Calculated properties

DFT-HSE06 run on P2 Sr1 Zn2 (space group P-3m1) finished: calculated smallest direct band-gap energy Eg,dir = 1.79 eV [expt.: smallest direct gap 1.89 eV (powder, diffuse reflectance)]
HSEsol run on CaHg7Zn24Se32 (space group Cm) finished: enthalpy of formation = -0.77 eV atom⁻¹